Simulation summary

compound & space group & case & theory & remark & calculated optical (excitonic) gap [eV] & observed \\
\hline
Ga4SnS7 & Pc & at the r2SCAN geometry & G0W0 and the Wannier-Mott model, for the lowest exciton, which may be dark or indirect & estimated for the indirect exciton, with the direct one at 3.80 eV, and with the binding by the Wannier–Mott model & 3.60 & band gap 3.1 eV \\